Simulation summary

When a two-dimensional (2D) nanosheet of PbBrCl is calculated with GGA-PBEsol (remark: doubtful: it includes the strain energy of another functional's geometry), the energy of mixing from PbBr2 and PbCl2 as such sheets is 0.728 meV/atom.

We ran GGA-PBE on the (10-10) surface of GeTe [P63/mmc] (11.0 Å film) and found that its work function is 4.39 eV. Measurements on GeTe (R3m) find a work function of 4.8 eV (2e+20 carriers per cm³, p-type, from Al-Al2O3-GeTe junction, tunnelling).

When Au substituting for Mg in MgMnO3 [R-3] (1 in 8) is calculated with GGA-PBEsol, the lattice constant a is 4.949 Å, the lattice constant c is 13.82 Å and the change in volume per atom is 1.981 %.

We ran GGA-PBEsol on Ca2HfRuO6 [I4/m] and found that its volume is 12.0 Å³/atom.

When the (010) MgSnO$_{2}$ surface [P2$_{1}$/m] (7.0 Å film) is calculated with GGA-PBEsol, the ionization potential is 4.63 eV.

We ran r²SCAN on the (10-10) 2H-SiGe surface (6.8 Å film, hydrogen-capped) and found that its ionization potential is 4.67 eV.

When a neutral Te vacancy (next to 3 Ga and 3 Ge) in Ge2SbGaTe5 [P3m1] (36-atom cell, from the pure elements) is calculated with LDA (remark: doubtful: it includes the strain energy of another functional's geometry), the formation energy is 1.29 eV.

We ran GGA-PBEsol on the (11-20) wurtzite GaSb surface [P6$_{3}$mc] (8.6 Å film) and found that its electron affinity is 3.90 eV. As measured, GaSb (F-43m) has an electron affinity of 4.06 eV (approximate value).

When Si$_{2}$Ge$_{3}$C$_{7}$ [Cm] is calculated with GGA-PBEsol, the formation energy is 0.65 eV/atom.

When PbSnO$_{2}$ [Pmma] is calculated with rev-vdW-DF2, the volume is 19.4 Å³/atom.

When MgYGa [P-62m] is calculated with PET-OMAD-S (machine-learned potential), the volume is 21.9 Å³/atom. Experimentally, it has a volume of 22.47 Å³/atom (293 K, diffraction).

We ran PBE+D3(BJ) on a two-dimensional (2D) nanosheet of SnZnSe$_{2}$ [R3m] (3 layers) and found that its cleavage energy is 0.42 J/m2.

When the (010) surface of ScInN2 [C2/m] (8.1 Å film) is calculated with r²SCAN, the ionization potential is 4.25 eV.

When 2H-MoSe2 [P63/mmc] is calculated with PBE+D3(BJ), the theoretical widest gap near the Fermi level is 0.733 eV and the theoretical gap between filled and empty levels is 0.733 eV. Measurements on it find a band gap of 1.1 eV (n-type).

When Ta substituting for V in a sheet of VTeSe (14.3% Ta) is calculated with LDA, the height between the outermost atoms is 3.365 Å, the mean distance from the doped site to its 6 nearest neighbours is 2.646 Å and the change in area per atom is 1.359 %.

When the (11-20) LiNbO3-type LiTaO$_{3}$ surface (5.1 Å film) is calculated with rVV10, the theoretical band gap is 3.82 eV. In experiments on bulk LiTaO3 (R3c), the band gap is 4.8 eV.